First-principles data

compound, symmetry, case, measured, functional, remark, result
BiMg2ScMo6O24, Pc, -, -, r2SCAN, -, bulk modulus 22 GPa
K2MgTe2, "P-4m2, No. 115", -, -, r2SCAN+rVV10, -, density 3.40 g/cm³; cohesive energy 2.88 eV/atom
La2CoScO6, "P21/c, No. 14", -, -, r2SCAN, -, shear modulus 92 GPa; Young's modulus 235 GPa
V3Mn5Si16, I4/mmm, -, -, r2SCAN, -, net magnetic moment 0.00 μB per atom
Nb2Si, "P6222, No. 180", -, -, r2SCAN, -, volume 16.3 Å³ per atom
TlMgF3, P63/mmc, -, -, r2SCAN, -, volume 14.1 Å³ per atom
ZrMnAl, "Imma, No. 74", "ion: Mn, by: vacancy, directions: 1", -, a learned potential (on structures that it relaxed and DFT didn't), -, "migration barrier for Mn by vacancies along the easiest path, by a learned potential 0.87 eV"
Zn3MoN4, Pmn21, "(010) surface, slab: large", -, the study of adsorption in HSE06+D4 (starting from r2SCAN's structures), -, adsorption energy of H by HSE06+D4 0.05 eV
CaBe13(100) slab, "Fm-3c, No. 226", -, -, r2SCAN, -, surface energy 1.98 J/m²
Mg7Ge9O24, R3, -, -, r2SCAN, -, formation energy -2.19 eV per atom
CsY2Te3(0001) slab, "P-6m2, No. 187", -, -, r2SCAN+rVV10, -, work function 1.79 eV
Fe4CoGa2, R-3m, -, -, r2SCAN, -, largest atomic moment 2.69 μB; magnetisation 1.57 T; size of the spin polarisation at Fermi level 43 %; lead of parallel spins over the best other order 81 meV per magnetic atom
GaRhTeO6, "P42nm, No. 102", -, -, r2SCAN, -, shear modulus 102 GPa; Young's modulus 267 GPa
Mg4PoSe3, P-6m2, -, -, r2SCAN+rVV10, -, volume 22.3 Å³ per atom
Y2ZnSe4, Fd-3m, -, -, r2SCAN+rVV10, -, bulk modulus 63 GPa
lanthanum yttrium sulfide (LaYS3), "Ibca, No. 73", -, LaYS3 (P21/m): band gap 2.0 eV (at an unstated temperature), HSE06, -, calculated band gap 3.18 eV
Ni3Ge2Sb, "P6/mmm, No. 191", -, -, LDA, -, net magnetic moment 0.00 μB per atom
germanium disulfide (GeS2), "P42/nmc, No. 137", -, GeS2 (phase not stated): band gap 3.4 eV, DD-RSH-CAM with spin-orbit coupling, -, calculated band gap 2.80 eV
CaMo2SiO4(PO4)2, "C2/c, No. 15", -, -, rev-vdW-DF2, the magnetic order is undecided, net magnetic moment 0.22 μB per atom
K3RaSrBi3S8, R-3m, -, -, r2SCAN+rVV10, -, formation energy -1.30 eV per atom
MoAlB4, "P6/mmm, No. 191", -, -, r2SCAN, -, formation energy -0.17 eV per atom
Cd30TiSe32, "P-43m, No. 215", -, -, r2SCAN+rVV10, -, density 5.54 g/cm³; energy above competing phases 39 meV/atom; cohesive energy 2.80 eV/atom
Mg8ZrHg7, "Pmm2, No. 25", -, -, r2SCAN, -, net magnetic moment 0.00 μB per atom
NaMgZnBeScSe5, Pm, -, -, HSEsol, -, calculated least direct gap 2.22 eV; density 4.45 g/cm³; energy above competing phases 49 meV/atom